r2SCAN meta-GGA run on Ag6 Al5 (Cm) finished: mean atomic volume = 16.5 Å³ per atom
r2SCAN meta-GGA run on Mo2 O8 Pa1 (Cm) finished: mean atomic volume = 17.3 Å³ per atom
r2SCAN meta-GGA run on C1 Se3 Y4 (I4/mmm) finished: mean atomic volume = 22.4 Å³ per atom
r2SCAN meta-GGA run on Na2BeCl4 (Pnma) finished: mean atomic volume = 23.3 Å³ per atom
r2SCAN+rVV10 run on Cl8 Ga2 Na1 Rb1 (R3̄) finished: mean atomic volume = 26.6 Å³ per atom
r2SCAN meta-GGA run on Cr4 Ga1 S8 Zn1 (F4̄3m) finished: mean atomic volume = 18.0 Å³ per atom
r2SCAN meta-GGA run on Cr1 Mn1 N2 (P6₃/mmc) finished: mean atomic volume = 8.9 Å³ per atom
r2SCAN+rVV10 run on PdPt2Bi4 (C2/m) finished: mean atomic volume = 24.5 Å³ per atom
r2SCAN meta-GGA run on Al1 Am1 O4 Sr1 (I4mm) finished: mean atomic volume = 12.3 Å³ per atom
r2SCAN meta-GGA run on Ni6Pt5Ge (Immm) finished: mean atomic volume = 13.0 Å³ per atom
r2SCAN+U run on Ra2MoF8 (C2/m) finished: mean atomic volume = 19.6 Å³ per atom
r2SCAN meta-GGA run on Nb5O12F (Pmma) finished: mean atomic volume = 12.1 Å³ per atom
r2SCAN meta-GGA run on Al2 Pd5 Y1 (I4/mmm) finished: mean atomic volume = 15.7 Å³ per atom
r2SCAN meta-GGA run on Co2 Fe1 N1 Rh1 (P4/mmm) finished: mean atomic volume = 10.9 Å³ per atom
r2SCAN+rVV10 run on C18H13BrN2O (P-1) finished: mean atomic volume = 10.1 Å³ per atom
r2SCAN meta-GGA run on As2 P1 Pd8 (C2/m) finished: mean atomic volume = 15.1 Å³ per atom
r2SCAN meta-GGA run on BaRh2Al3 (Cmcm) finished: mean atomic volume = 19.6 Å³ per atom
r2SCAN+rVV10 run on Cs2 P2 Pt1 (Cmcm) finished: mean atomic volume = 31.2 Å³ per atom
r2SCAN meta-GGA run on Ca3 Pt7 Si4 (C2/m) finished: mean atomic volume = 17.0 Å³ per atom
r2SCAN meta-GGA run on Ba1 Mg2 P2 (I4/mmm) finished: mean atomic volume = 24.1 Å³ per atom
r2SCAN+U+rVV10 run on Fr2 I6 Li1 Mo1 (Fm3̄m) finished: mean atomic volume = 39.4 Å³ per atom
r2SCAN+rVV10 run on In3 Se4 (C2/m) finished: mean atomic volume = 25.8 Å³ per atom
r2SCAN meta-GGA run on Sc2Pt2InAl3 (Cm) finished: mean atomic volume = 18.1 Å³ per atom
r2SCAN meta-GGA run on Sm4Si2O7S3 (I41/amd) finished: mean atomic volume = 15.3 Å³ per atom; vs measured: volume = 15.25 Å³/atom (diffraction)
r2SCAN+rVV10 run on SrMn2Sb2 (P-3m1) finished: mean atomic volume = 27.8 Å³ per atom
r2SCAN+rVV10 run on C₁₃H₁₀Cl₂N₂PdS (P1̄) finished: mean atomic volume = 11.2 Å³ per atom
r2SCAN meta-GGA run on Cu13 P2 (P1̄) finished: mean atomic volume = 11.9 Å³ per atom
r2SCAN meta-GGA run on Ti2GaAl (P4/mmm) finished: mean atomic volume = 15.8 Å³ per atom
r2SCAN meta-GGA run on Sc4Ti2In3N3 (C2/c) finished: mean atomic volume = 16.1 Å³ per atom
r2SCAN+rVV10 run on Cs2 Sb2 Ti1 (Ibam) finished: mean atomic volume = 43.7 Å³ per atom
r2SCAN+rVV10 run on K3PrEr2Se6 (C2/m) finished: mean atomic volume = 28.9 Å³ per atom
r2SCAN+rVV10 run on Bi1 Ca2 La1 N1 (P4/mmm) finished: mean atomic volume = 24.4 Å³ per atom